First-principles data

In2AlTe2S2 (P3m1), at 3 GPa / optB88-vdW / total DOS at the Fermi energy 0.444 states/eV per atom
HfVTi2O8 (Cmmm), +1.6% uniaxial strain along [100] / vdW-DF-C09 (remark: doubtful) / density of states within about 0.4 eV of the Fermi energy 0.274 states/eV per atom / electron spin polarization in an energy window around E<sub>F</sub> 90.05 %
ilmenite-type sodium metabismuthate, +1.8% [11-20]/[1-100] shear strain / PBEsol (remark: doubtful) / hole effective mass m<sub>h</sub>* harmonically averaged over directions 4.344 mₑ
NiAs-type magnesium selenide (P6<sub>3</sub>/mmc) / PBEsol / V/N 20.3 Å³ per atom
ordered BaZr<sub>0.5</sub>Ti<sub>0.5</sub>O<sub>3</sub> (P4/mmm), uniaxially strained by +0.8% along [001] / PBE / V/N 14.1 Å³ per atom
2H-tungsten(IV) selenide (P6<sub>3</sub>/mmc), under biaxial strain of +1.5% in the (0001) plane / LDA / calculated lowest direct bandgap 1.330 eV [experimental value: unstrained WSe2 (P63/mmc): smallest direct gap = 1.62 eV (300 K, piezoreflectance)]
β-trisilicon tetranitride (P6<sub>3</sub>/m), under biaxial strain of +1% in the (0001) plane / PET-OMat-S+D3(BJ) (machine-learned potential) / V/N 10.6 Å³ per atom [experimental value: unstrained Si3N4 (P63/m): volume = 10.39 Å³/atom (200 K, diffraction)]
CoNi<sub>3</sub>Si<sub>8</sub> (P4/mmm) / GFN1-xTB (tight binding) / V/N 14.6 Å³ per atom